C5H8IN3 (P21/c): theory against experiment

Volume
- calculated, r2SCAN+rVV10: 11.06 Å³/atom
- expt.: 11.41 Å³/atom (100 K, diffraction)